Simulation summary

FeSb₂O₄ (P4₂/mbc, #135); HSE06+D3 (remark: D3 may have made this false); calculated VBM–CBM gap 1.8 eV
CsNbB2O6 (Pmn21), on the r2SCAN structure; HSE06; calculated VBM–CBM gap 4.8 eV
Rb4Ge(P2S6)2 (C2/c), on the r2SCAN+rVV10 structure; DD-RSH-CAM with spin-orbit coupling; calculated VBM–CBM gap 4.3 eV [measured: Rb4Ge(P2S6)2 (monoclinic): band gap = 3.0 eV]
Cu2CoSnS4 (I-42m), on the r2SCAN structure; LC-ωPBE; calculated VBM–CBM gap 6.3 eV
Sm₄GaSbS₉ (Aea2, #41), with r2SCAN cell and atomic positions; DD-RSH-CAM (remark: 4f levels left out); calculated VBM–CBM gap 3.3 eV [measured: band gap = 2.23 eV (orthorhombic)]
Ti₄O₇ (P-1, #2), using the r2SCAN+U-optimized structure; PBEsol with its own U and V; calculated VBM–CBM gap 2.5 eV [measured: Ti4O7 (phase not stated): optical gap = 0.25 eV (low-temperature phase, approximate, optical absorption onset)]
wurtzite-derived ZnSiN₂; optB88-vdW; calculated VBM–CBM gap 3.3 eV
Sr2Bi2O5 (Pnma); r2SCANh; calculated VBM–CBM gap 3.3 eV
CsDyZnTe₃ (Cmcm, #63), geometry optimized at the r²SCAN+rVV10 level; r2SCAN0 (remark: 4f levels left out); calculated VBM–CBM gap 2.9 eV [measured: band gap = 2.12 eV (orthorhombic, approximate)]
CaO, with r2SCAN cell and atomic positions; CAM-B3LYP; calculated VBM–CBM gap 8.5 eV [measured: band gap = 6.9 eV (direct, from optical data)]
sulvanite Cu₃VS₄; PBE+D3; calculated VBM–CBM gap 1.1 eV [measured: band gap = 1.55 eV (powder, optical spectroscopy)]
Cr₂N (P-31m, #162); RPBE; calculated VBM–CBM gap 0.0 eV [measured: band gap = 0 eV (metallic, no gap)]
Ba₃Sr₂Ti₅O₁₅ (C2/m, #12), with r2SCAN cell and atomic positions; HSE06; calculated VBM–CBM gap 3.2 eV [measured: Ba0.6Sr0.4TiO3 (alloy, Pm-3m): optical gap = 3.1 eV (ceramic, UV-vis absorption)]
DyFeO₃ orthoferrite; HSE06+D3 (remark: 4f levels left out); calculated VBM–CBM gap 3.6 eV [measured: DyFeO3 (Pnma): band gap = 2.1 eV (nanostructure)]
Li₂SiO₃ (Cmc2₁, #36); r2SCANh; calculated VBM–CBM gap 7.0 eV
perovskite SmScO₃, with r2SCAN cell and atomic positions; PBE0 (remark: 4f levels left out); calculated VBM–CBM gap 7.0 eV [measured: SmScO3 (Pnma): band gap = 5.55 eV (film, ellipsometry)]
LaSbS₂Br₂ (P2₁/c, #14), geometry optimized at the r²SCAN+rVV10 level; G₀W₀@r2SCAN; calculated VBM–CBM gap 3.5 eV
monoclinic HfO₂, with r2SCAN cell and atomic positions; an optimally tuned hybrid with spin-orbit coupling; calculated VBM–CBM gap 6.4 eV [measured: band gap = 5.8 eV (monoclinic)]
In₂Te₃ (Imm2, #44); r2SCANh; calculated VBM–CBM gap 1.1 eV [measured: In2Te3 (sphalerite, high-temperature, F-43m): band gap = 1.0 eV (298 K, approximate)]
Tm2ZnS4 (Pnma), on the r2SCAN structure; B3LYP (remark: 4f levels left out); calculated VBM–CBM gap 3.8 eV [measured: band gap = 3.6 eV (olivine type)]
marcasite-type RuAs₂; r2SCAN+rVV10; calculated VBM–CBM gap 0.6 eV [measured: optical gap = 0.8 eV (powder, 295 K, approximate, diffuse reflectance)]
TlSe-type TlInSe₂, geometry optimized at the r²SCAN+rVV10 level; HSE06 with spin-orbit coupling; calculated VBM–CBM gap 0.9 eV [measured: band gap = 1.1 eV]
K₂ZnSn₂Se₆ (P4/ncc, #130); revPBE (remark: it relaxed far from the starting structure); calculated VBM–CBM gap 1.7 eV [measured: K2ZnSn2Se6 (tetragonal): band gap = 1.71 eV]
cubic Sb₂O₃; revPBE+D3; calculated VBM–CBM gap 3.1 eV [measured: band gap = 4.2 eV (senarmontite)]